Calculated properties

Calculations on RbTlBa₂Cl₆ in R3, No. 146 with DFT-PBEsol yield a mh* (harmonic average over directions) of 6.828 m0, a Hill-averaged shear modulus GH of 5.01 GPa, a Young's modulus E in the Hill approximation of 13.74 GPa, a C11 of 29.51 GPa and a C12 of 19.67 GPa.

With DFT-r2SCAN, we obtain for Ba₃HfZr₂O₉ in P3̄m1, No. 164 a lowest optical phonon frequency at Γ (imaginary shown as negative) of 88.32 cm-1, an ε∞ (isotropic average) of 4.435, an isotropically averaged refractive index n(λ → ∞) of 2.106 and an optical birefringence (extraordinary minus ordinary) of 0.000.

Calculations on TiSb₂O₆F₂ in P3̄, No. 147 with HSE06+BSE yield a binding energy of the lowest Q = 0 exciton of 1.358 eV, a spectral position of the lowest-energy bright exciton of 3.402 eV and a refractive index at λ = 589 nm from the Bethe–Salpeter equation of 2.036.

Calculations on V2WTi2 in R-3m with DFT-PBEsol yield a cell volume per atom of 14.6 Å³ per atom.

Calculations on Al3BP4 in Amm2 with DFT-PBEsol yield a computed direct band gap of 0.907 eV.

With DFT-r2SCAN, we obtain for IrZnCuGa in F-43m a cell volume per atom of 13.4 Å³ per atom.

With vdW-DF-C09, we obtain for CdNbPt₂ in P4/mmm, No. 123 a DOS near EF (about ±0.2 eV) of 0.407 states/eV per atom and an average band velocity magnitude at EF of 6.248 10⁵ m/s.

With r²SCAN+rVV10, we obtain for ZrS₂ in R3̄m, No. 166 (remark: without LO-TO splitting) a highest optical phonon frequency at Γ of 325 cm-1. In the lab, ZrS2 (P-3m1) shows a highest zone-centre phonon of 335 cm⁻¹ (Raman at room temperature).

Calculations on PdZr₂ in I4/mcm, No. 140 with BLYP yield a cell volume per atom of 21.1 Å³ per atom. As measured, PdZr2 (I4/mmm) has a volume of 19.87 Å³/atom (diffraction).

Calculations on YInBr₆ in C2, No. 5 with r²SCAN+D3(BJ) yield a ΔHf of -1.79 eV per atom.

Calculations on CsKIn₂O₂ in Cm, No. 8 with DFT (LDA) yield a lowest optical phonon frequency at Γ (imaginary shown as negative) of 59.46 cm-1.

With r²SCAN+D3(BJ), we obtain for Ba₂CaH₆ in Fm3̄m, No. 225 a lowest optical phonon frequency at Γ (imaginary shown as negative) of -281.0 cm-1, an ε∞ (isotropic average) of 4.214, an isotropically averaged refractive index n(λ → ∞) of 2.053 and an optical birefringence (extraordinary minus ordinary) of 0.000.